First-principles data

1. HfSi5N8 (I-4), neutral V_N (next to 2 Si), 28 atoms per supercell: HSE06@PBE computed largest energy gap near the Fermi level 1.282 eV, computed energy gap between occupied and unoccupied states 0.894 eV, total magnetic moment per cell 1 μB, largest single-site spin moment (m_max) 0.124 μB
2. Mg2CdZnS2O2 (Pm), N_O (next to 2 Mg), x_N = 25%: r2SCAN computed largest energy gap near the Fermi level 0.347 eV, computed energy gap between occupied and unoccupied states 0.000 eV
3. Bi3Sb3Se4Te5 (P1): MS2 computed largest energy gap near the Fermi level 0.324 eV, computed energy gap between occupied and unoccupied states 0.324 eV
4. sinoite (Si2N2O), neutral O_i, 30 atoms per supercell: B3LYP computed largest energy gap near the Fermi level 6.529 eV, computed energy gap between occupied and unoccupied states 6.529 eV
5. SnSb2Se2Te2 (R3m), Bi substituting for Te (site 2 of 2), 1 in 8: r²SCAN+rVV10 computed largest energy gap near the Fermi level 0.344 eV, computed energy gap between occupied and unoccupied states 0.000 eV
6. tetragonal perovskite PbTiO3: PBE computed largest energy gap near the Fermi level 1.961 eV, computed energy gap between occupied and unoccupied states 1.961 eV
7. Si: r2SCAN computed largest energy gap near the Fermi level 0.709 eV, computed energy gap between occupied and unoccupied states 0.709 eV; vs lab value: band gap = 1.1 eV (crystalline)
8. Rh2O3(II)-type In2O3, neutral V_O (site 1 of 2), 40 atoms per supercell: r2SCAN computed largest energy gap near the Fermi level 1.238 eV, computed energy gap between occupied and unoccupied states 1.238 eV; vs lab value: undoped In2O3 (cubic bixbyite, Ia-3): band gap = 2.9 eV (indirect)
9. MgZnO2 (P3m1), neutral V_O (next to 4 Mg), 32 atoms per supercell: PBE0@PBE computed largest energy gap near the Fermi level 1.711 eV, computed energy gap between occupied and unoccupied states 1.711 eV; vs lab value: MgZnO2 (alloy, P63mc): band gap = 4.5 eV (film)
10. cotunnite-type SnCl2 (Pnma): LDA computed largest energy gap near the Fermi level 2.918 eV, computed energy gap between occupied and unoccupied states 2.918 eV; vs lab value: band gap = 3.9 eV
11. WMoSTe3 (P3m1), Sb_Te (site 1 of 3), x_Sb = 8.33%: rev-vdW-DF2 (remark: doubtful: the moment doesn't fit the electron count, so bands are partly filled on this k-mesh) computed largest energy gap near the Fermi level 0.318 eV, computed energy gap between occupied and unoccupied states 0.000 eV
12. 6H-SiC (P63mc): PBE0 computed largest energy gap near the Fermi level 3.700 eV, computed energy gap between occupied and unoccupied states 3.700 eV; vs lab value: band gap = 2.86 eV (6H, 300 K)
13. Cd5ZnS2Se4 (P3m1): PBEsol computed largest energy gap near the Fermi level 0.579 eV, computed energy gap between occupied and unoccupied states 0.579 eV
14. CdI2-type MgBr2 (P-3m1), Se_Br, -0.5% biaxial strain in the (0001) plane, 1/18 doping: PBE+D3(BJ) computed largest energy gap near the Fermi level 3.422 eV, computed energy gap between occupied and unoccupied states 0.452 eV; vs lab value: undoped MgBr2 (P-3m1): band gap = 8.2 eV
15. MoWS2Se2 (P3m1): PBEsol computed largest energy gap near the Fermi level 0.442 eV, computed energy gap between occupied and unoccupied states 0.442 eV; vs lab value: MoWS2Se2 (alloy, P63/mmc): optical gap = 1.74 eV (nanostructure, UV-Vis absorbance)
16. LaGd3O6 (Pm): HSE06 computed largest energy gap near the Fermi level 5.278 eV, computed energy gap between occupied and unoccupied states 5.278 eV, largest single-site spin moment (m_max) 6.862 μB